Calculated properties

Compound	Space group	System	expt.	Method	Remark	Result
2H-TaSe2	-	Pt at the Ta position, substitution level 1/8	-	r²SCAN+rVV10	doubtful: it includes the strain energy of another functional's geometry	substitution energy 1.87 eV
Ti6NbMoC4	R3m	neutral Ti monovacancy (site 1 of 2), 24-atom supercell, elemental reference states	-	MACE-MPA-0 (machine-learned potential)	-	defect formation enthalpy ΔHf 3.93 eV
TiBr2I	Ama2	neutral Ti antisite on the I site, cell size N_atoms = 32	-	optB88-vdW	doubtful	M_tot per cell 3.008 μ_B
Co3Se4	I4_1/amd	Sb at the Se position, substitution level 1/16	-	r²SCAN+SOC	doubtful: it includes the strain energy of another functional's geometry	substitution energy 1.00 eV
InAlBP3	P3m1	(11-20) surface, 3.7 Å film	-	r2SCAN	-	electron affinity χ 3.97 eV
(100) ordered Cd0.25Zn0.75O surface	I-42m	thickness t = 7.0 Å	Cd0.25Zn0.75O (alloy, P63mc): band gap = 2.46 eV (film, near-band-edge luminescence)	r2SCAN	-	theoretical band gap 0.60 eV
(100) Ti2TaAl9 surface	C2/m	thickness t = 20.5 Å	-	HSE06	-	theoretical band gap 0.00 eV
Ta6CrGa	Pm-3	-	-	v2-sregTM	-	net magnetization 0.12 μ_B/atom
Pd4In3Al	R3	Cd substituting for In, 1 in 12	-	r2SCAN	-	electronic density of states near the Fermi level (within about 0.4 eV) 0.332 states/eV per atom
TiMo3Se8	Pmm2	neutral Ti antisite on the Mo site (site 3 of 3), 48-atom supercell, elemental reference states	-	r²SCAN+rVV10	-	defect formation enthalpy ΔHf -0.62 eV
α-Bi2Se3	-	-	band gap = 0.2 eV (trigonal layered, optical measurement)	SCAN+rVV10	-	theoretical largest energy gap near the Fermi level 0.317 eV; theoretical E_LUMO − E_HOMO 0.317 eV
ordered Si3.5Ge1.5C2	R3	-	-	HSE06	-	theoretical largest energy gap near the Fermi level 1.201 eV; theoretical E_LUMO − E_HOMO 1.201 eV
LaCu3	P63/mmc	-	-	BEEF-vdW	-	average volume per atom 19.6 Å³/atom
Mn3Cu3Se8	R-3m	Co at the Cu position (4-fold site), substitution level 1/6	-	PBEsol+DMFT	-	largest long-lived d-shell local moment in the paramagnetic state 2.975 μ_B; max. d-shell μ_inst 3.260 μ_B
(110) TaCu5 surface	P4/mmm	thickness t = 5.7 Å	-	PBEsol	-	theoretical band gap 0.00 eV
Ba2Mg3Zn	R-3m	In substituting for Mg, 1 in 12	-	AM05	doubtful: it includes the strain energy of another functional's geometry	substitution energy -0.87 eV